compound  space group  case  theory  remark  result  experimental value
InS  Pnnm  -  TASK  -  computed largest energy gap near the Fermi level 2.665 eV; computed E_gap (HOMO-LUMO) 2.665 eV  band gap 2.07 eV (β, orthorhombic, indirect)
CuGaBr4  No. 82  point defect Sn_Ga, doped with 12.5% tin  r2SCANh  -  computed largest energy gap near the Fermi level 1.597 eV; computed E_gap (HOMO-LUMO) 0.930 eV; net spin magnetisation per cell 1 μ_B; maximum spin magnetic moment on a single atom 0.188 μ_B  -
MgV2P2O10  C2/m  neutral P interstitial, 30-atom cell  LDA+U  doubtful  computed largest energy gap near the Fermi level 0.980 eV  -
BiSF  No. 62  -  r2SCAN+D3(BJ)  -  computed largest energy gap near the Fermi level 2.275 eV; computed E_gap (HOMO-LUMO) 2.275 eV  -
monoclinic BaCO3  -  -  TPSS  -  computed largest energy gap near the Fermi level 4.857 eV; computed E_gap (HOMO-LUMO) 4.857 eV  -
SrSnTeO6  No. 149  -  DFT (PBEsol)  -  computed largest energy gap near the Fermi level 2.744 eV; computed E_gap (HOMO-LUMO) 2.744 eV  -
kesterite Cu2ZnGeS4  No. 82  point defect Ag_Zn, 1-in-4 replacement  DFT (PBEsol)  -  computed largest energy gap near the Fermi level 0.555 eV; computed E_gap (HOMO-LUMO) 0.000 eV  undoped Cu2ZnGeS4 (I-4): band gap 2.25 eV (single crystal, spectroscopic ellipsometry at room temperature)
epsilon-Ag2V4O11  -  -  HSE06 hybrid DFT  -  computed largest energy gap near the Fermi level 2.194 eV; computed E_gap (HOMO-LUMO) 2.194 eV  Ag2V4O11 (C2/m): band gap 2.1 eV (nanostructure, UV-vis absorption)
LiScF4  No. 88  -  HSE06 hybrid DFT  -  computed largest energy gap near the Fermi level 8.821 eV; computed E_gap (HOMO-LUMO) 8.821 eV  -
juangodoyite Na2CuC2O6  No. 14  -  HSE12s  doubtful  computed largest energy gap near the Fermi level 5.132 eV  -
InGaAl2N4  I-42m  -  HSE06 hybrid DFT  -  computed largest energy gap near the Fermi level 3.181 eV; computed E_gap (HOMO-LUMO) 3.181 eV  -
Mg5Zn3O8  No. 156  point defect Li_Mg (site 1 of 5), 1-in-15 replacement  HSE06 hybrid DFT  -  computed largest energy gap near the Fermi level 3.106 eV; computed E_gap (HOMO-LUMO) 0.229 eV; net spin magnetisation per cell 1 μ_B; maximum spin magnetic moment on a single atom 0.224 μ_B  -
Cd6ZnS2Se5  R3m  -  r2SCAN meta-GGA  -  computed largest energy gap near the Fermi level 1.112 eV; computed E_gap (HOMO-LUMO) 1.112 eV  -
BaSc2Se4O12  No. 2  neutral point defect O_i, 38-atom supercell  DFT (PBEsol)  -  computed largest energy gap near the Fermi level 3.657 eV; computed E_gap (HOMO-LUMO) 3.657 eV  -
HfSnO4  No. 113  neutral point defect H_i, 24-atom supercell  HSE06 hybrid DFT  -  computed largest energy gap near the Fermi level 4.210 eV; computed E_gap (HOMO-LUMO) 0.000 eV  -
H4CoO2Br2  No. 12  point defect I_Br, 1-in-6 replacement  LDA+U  doubtful  computed largest energy gap near the Fermi level 2.377 eV  -
Li2LaBiSe4  No. 10  -  r2SCAN+D3(BJ)  -  computed largest energy gap near the Fermi level 1.726 eV; computed E_gap (HOMO-LUMO) 1.726 eV  -
MgCdHg2Te4  R3m  Zn substituting for Cd, 1 in 4  HISS+SOC  -  computed largest energy gap near the Fermi level 0.770 eV; computed E_gap (HOMO-LUMO) 0.770 eV  -
Y4AlSiNO8  No. 14  -  HSE06 hybrid DFT  -  computed largest energy gap near the Fermi level 5.258 eV; computed E_gap (HOMO-LUMO) 5.258 eV  band gap 4.56 eV (powder, 295 K, diffuse reflectance)
AgBGeO4  No. 82  neutral point defect V_Ge, 28-atom supercell  vdW-DF2  -  computed largest energy gap near the Fermi level 1.597 eV; computed E_gap (HOMO-LUMO) 0.119 eV  -
La2MoO6  No. 142  -  DFT (PBEsol)  -  computed largest energy gap near the Fermi level 2.649 eV; computed E_gap (HOMO-LUMO) 2.649 eV  optical gap 3.65 eV (at an unstated temperature, by reflection spectroscopy, on a powder)
CsFeCl4  No. 62  neutral point defect V_Fe, 24-atom supercell  DD-r2SCANH  -  computed largest energy gap near the Fermi level 4.199 eV; computed E_gap (HOMO-LUMO) 4.199 eV; net spin magnetisation per cell 16 μ_B; maximum spin magnetic moment on a single atom 4.180 μ_B  -
enargite-type Cu3PSe4  -  point defect Si_P, 1-in-4 replacement  HSE06 hybrid DFT  doubtful: the result may owe much to the strain of another method's geometry  computed largest energy gap near the Fermi level 1.022 eV; computed E_gap (HOMO-LUMO) 0.000 eV  undoped Cu3PSe4 (Pmn21): band gap 1.35 eV (optical band gap)
fergusonite YTaO4  No. 15  -  HISS  -  computed largest energy gap near the Fermi level 6.580 eV; computed E_gap (HOMO-LUMO) 6.580 eV  band gap 5.0 eV (transmittance)